Ba5Co5O14 (P-3m1): calculated and measured properties

Lattice constant c. Calculations give 11.86 Å with r²SCAN. In the lab it is 11.922 Å (X-ray and neutron diffraction).

Lattice constant a. Calculations give 5.645 Å with r²SCAN. Experiment gives 5.645 Å (X-ray and neutron diffraction).